| Crystal | Symmetry | System | Functional | Remark | Result | expt. |
|---|---|---|---|---|---|---|
| tetragonal Na2HgSnS4 | #121 | - | r²SCAN | - | computed band gap 1.6 eV | - |
| CsK4Br5 | Pmmn | - | r2SCAN+rVV10 | - | volume 37 Å^3/atom | - |
| trigonal LiSiO | #164 | - | r2SCAN+rVV10 | - | magnetic moment 0.0 μ_B/atom | - |
| Tl2Cd3(CN2)4 | C2/m | - | HSE | - | computed smallest direct band-gap energy Eg,dir 2.53 eV | - |
| monoclinic KCrV2O7 | #13 | - | r2SCAN+U | the magnetic order is undecided | magnetic moment 0.3 μ_B/atom | - |
| MnCo2PdN | P4/mmm | transition: Curie | r2SCAN linear response, Monte Carlo | - | linear-response Curie temperature TC 910 K | - |
| GdRhC2 | Amm2 | - | r²SCAN | - | magnetic moment 1.8 μ_B/atom | - |
| W3Ir | P63/mmc | - | r²SCAN | - | E_form 0.2 eV atom⁻¹ | - |
| rhombohedral Na2ReCl6 | #148 | - | r2SCAN+rVV10 | - | computed smallest direct band-gap energy Eg,dir 1.95 eV | - |
| tetragonal Na2ZnSnS4 | - | - | HSE | - | computed band gap 3.1 eV | band gap 3.1 eV (tetragonal) |
| cubic PaHfRu2 | #225 | - | r²SCAN | the magnetic order is undecided | magnetic moment 0.1 μ_B/atom | - |
| tetragonal SrEu2BN3 | #123 | - | r²SCAN | - | volume 17 Å^3/atom | - |
| rhombohedral VW4C5 | #166 | - | r²SCAN | - | magnetic moment 0.0 μ_B/atom | - |
| orthorhombic La4O4Se3 | #38 | - | HSE06+D3 | - | computed band gap 2.2 eV | band gap 1.89 eV (diffuse reflectance) |
| Ca4EuO5 | P4/nmm | - | r²SCAN | - | E_form -3.2 eV atom⁻¹ | - |
| tetragonal Co2O(PO4) | #141 | - | r2SCAN+U | - | mass per unit volume 4.41 g/cm3; ΔE vs. competing phases 41 meV per atom; DOS(EF) 0.06 per eV per atom | - |